Simulation summary

formula  symmetry  case  theory  remark  result  measured
Hf3Sn  Pm-3m  -  WC  -  density of states N(E) averaged over approximately E_F ± 0.2 eV 0.938 states/eV per atom; average v_F 3.123 10⁵ m/s  -
Rb2LiCdF6  Fm-3m, cubic  under biaxial strain of -1% in the (001) plane  optB88-vdW  -  density of states N(E) averaged over approximately E_F ± 0.2 eV 0.843 states/eV per atom; E(ε) − E(0) 1.122 meV atom⁻¹; half-trace of the in-plane stress tensor (compression negative) -0.883 GPa  -
MoCo4Ga3  P4/mmm, tetragonal  -  OFR2  -  density of states N(E) averaged over approximately E_F ± 0.2 eV 0.629 states/eV per atom  -
cubic Laves phase ScIr2  -  -  mBEEF  -  density of states N(E) averaged over approximately E_F ± 0.2 eV 0.679 states/eV per atom  -
Pt2Ge3Se5  R-3m  at 6 GPa  GGA-PBEsol  doubtful  density of states N(E) averaged over approximately E_F ± 0.2 eV 0.400 states/eV per atom  -
Ca6Cd2N  Fm-3m  +0.5% biaxial strain in the (111) plane  GGA-PBEsol  -  density of states N(E) averaged over approximately E_F ± 0.2 eV 0.841 states/eV per atom; E(ε) − E(0) 0.301 meV atom⁻¹; half-trace of the in-plane stress tensor (compression negative) 0.356 GPa  -
La2CoNiCu2Si4  P4mm, tetragonal  +3% (110) biaxial strain, out-of-plane dimension fixed  GGA-PBEsol  doubtful  density of states N(E) averaged over approximately E_F ± 0.2 eV 0.565 states/eV per atom  -
La6In2SnGe  F222  -  HSE12  -  density of states N(E) averaged over approximately E_F ± 0.2 eV 0.625 states/eV per atom  -
CuNi2AuIn2  Cmmm, orthorhombic  uniaxial ε_[001] = +3%, ε_⊥ = 0  GGA-PBEsol  -  density of states N(E) averaged over approximately E_F ± 0.2 eV 0.611 states/eV per atom; E(ε) − E(0) 8.260 meV atom⁻¹; tension-positive uniaxial stress 5.350 GPa  -
Ba2AgPd3Zn4  C222  -  GGA-PBEsol  -  density of states N(E) averaged over approximately E_F ± 0.2 eV 0.483 states/eV per atom  -
MgLa2  I4/mmm, tetragonal  external pressure of 1.5 GPa  HSE  -  density of states N(E) averaged over approximately E_F ± 0.2 eV 0.824 states/eV per atom; average v_F 4.995 10⁵ m/s  -
Hf3Mn2Co2  C2/m, monoclinic  -  GGA-PBEsol  -  density of states N(E) averaged over approximately E_F ± 0.2 eV 0.958 states/eV per atom; near-E_F spin polarization -14.00 %; maximum local spin moment 3.139 Bohr magnetons  -
RhPtAgAl  F-43m, cubic  external pressure of 10 GPa  GGA-PBEsol  -  density of states N(E) averaged over approximately E_F ± 0.2 eV 0.605 states/eV per atom; average v_F 4.280 10⁵ m/s  -
Hf2Rh2Zn  Immm, orthorhombic  -  GGA-PBEsol  -  density of states N(E) averaged over approximately E_F ± 0.2 eV 0.736 states/eV per atom  -
ordered Hf0.2Ti0.8C  R-3m, rhombohedral  -3% [11-20] uniaxial strain  r²SCAN  -  density of states N(E) averaged over approximately E_F ± 0.2 eV 0.129 states/eV per atom; E(ε) − E(0) 14.88 meV atom⁻¹; tension-positive uniaxial stress -14.70 GPa  -
BaPbIrGe2  I4mm, tetragonal  -  r2SCAN+rVV10  -  density of states N(E) averaged over approximately E_F ± 0.2 eV 0.335 states/eV per atom  -
Lu2ZnSi  P4/mmm  -  r²SCAN  doubtful  density of states N(E) averaged over approximately E_F ± 0.2 eV 0.451 states/eV per atom  -
PdAlSn  R3m, rhombohedral  -  r²SCAN  -  density of states N(E) averaged over approximately E_F ± 0.2 eV 0.379 states/eV per atom; average v_F 7.309 10⁵ m/s  -
TaW2S4Se2  P3m1, trigonal  -  HSE06+D3(BJ)  -  density of states N(E) averaged over approximately E_F ± 0.2 eV 0.174 states/eV per atom  -
PdAuP2  P-3m1, trigonal  external pressure of 2 GPa  GGA-PBEsol  -  density of states N(E) averaged over approximately E_F ± 0.2 eV 0.442 states/eV per atom; average v_F 6.107 10⁵ m/s; elastic tensor component C11 173.2 GPa; elastic tensor component C12 144.6 GPa; elastic tensor component C13 115.2 GPa; elastic tensor component C33 279.5 GPa  -
BaPtIrGa2  I-4m2, tetragonal  -  MS0  -  density of states N(E) averaged over approximately E_F ± 0.2 eV 0.375 states/eV per atom  -
Zr3NbTi2Ge4  Amm2, orthorhombic  under biaxial strain of +0.8% in the (100) plane  GGA-PBEsol  -  density of states N(E) averaged over approximately E_F ± 0.2 eV 0.824 states/eV per atom; E(ε) − E(0) 1.579 meV atom⁻¹; half-trace of the in-plane stress tensor (compression negative) 1.856 GPa  -
NiAs-type AlP  P63/mmc  -0.75% biaxial strain in the (11-20) plane  DFT-LDA  -  density of states N(E) averaged over approximately E_F ± 0.2 eV 0.159 states/eV per atom; average v_F 6.424 10⁵ m/s  -
ScPtCuZn  F-43m  -  vdW-DF3-opt1  -  density of states N(E) averaged over approximately E_F ± 0.2 eV 0.498 states/eV per atom; average v_F 6.396 10⁵ m/s  -
TmMn2Ge2  I4/mmm  -3% biaxial strain in the (110) plane  HSE03  -  density of states N(E) averaged over approximately E_F ± 0.2 eV 0.349 states/eV per atom; near-E_F spin polarization -13.72 %; maximum local spin moment 3.438 Bohr magnetons  unstrained TmMn2Ge2 (I4/mmm): ordered moment = 6.63 μB (polycrystal, for Tm, 2 K, neutron powder diffraction)
CoSn2  I4/mcm, tetragonal  uniaxial ε_[100] = +3%, ε_⊥ = 0  GGA-PBEsol  -  density of states N(E) averaged over approximately E_F ± 0.2 eV 0.509 states/eV per atom; E(ε) − E(0) 10.58 meV atom⁻¹; tension-positive uniaxial stress 6.247 GPa  -
LaNiCu2  R3m  -  GGA-PBEsol  -  density of states N(E) averaged over approximately E_F ± 0.2 eV 0.523 states/eV per atom; average v_F 3.570 10⁵ m/s  -
ordered Ta0.5Nb0.5W  Pmmm, orthorhombic  -  r²SCAN  -  density of states N(E) averaged over approximately E_F ± 0.2 eV 0.720 states/eV per atom; average v_F 6.574 10⁵ m/s  -
Ta3WSi3  R3m, rhombohedral  -  r²SCAN  -  density of states N(E) averaged over approximately E_F ± 0.2 eV 0.500 states/eV per atom  -
Co3Pt  I4/mmm, tetragonal  -4.5% [001] uniaxial strain  r²SCAN  -  density of states N(E) averaged over approximately E_F ± 0.2 eV 0.888 states/eV per atom; near-E_F spin polarization -73.18 %; maximum local spin moment 1.997 Bohr magnetons  -
Hf2TaV3C4  P-3m1, trigonal  at the lattice parameters of Ti2TaV3C4  HSE  -  density of states N(E) averaged over approximately E_F ± 0.2 eV 0.279 states/eV per atom; near-E_F spin polarization 16.49 %; maximum local spin moment 1.118 Bohr magnetons  -
SrCuF6  R-3m  -  WC  doubtful: the run may have ended in a false, metastable or unconverged electronic or spin state  density of states N(E) averaged over approximately E_F ± 0.2 eV 0.591 states/eV per atom; maximum local spin moment 0.000 Bohr magnetons  -